Simulation summary

formula & space group & measured & theory & calculated smallest direct gap [eV] \\
\hline
Na2PdC2 & P-3m1 & smallest direct gap = 2.09 eV (powder, diffuse reflectance) & revPBE & 0.885 \\